Simulation summary

## Mg<sub>2</sub>Cd<sub>2</sub>Te<sub>3</sub>Se (space group C2, monoclinic)
HSE06 results
calculated band-gap energy: 2.32 eV

## Mg16Hf7TcO32 (space group C2/m)
r2SCAN results
calculated band-gap energy: 2.32 eV

## FeVSbO<sub>6</sub> (space group P4<sub>2</sub>nm, tetragonal)
HSE06 results
calculated band-gap energy: 3.11 eV

## V<sub>2</sub>Te<sub>2</sub>O<sub>9</sub> (space group Fdd2, orthorhombic)
DD-r²SCANH with spin-orbit coupling results
calculated band-gap energy: 4.13 eV
experiment: band gap 2.0 eV (single crystal, absorption edge)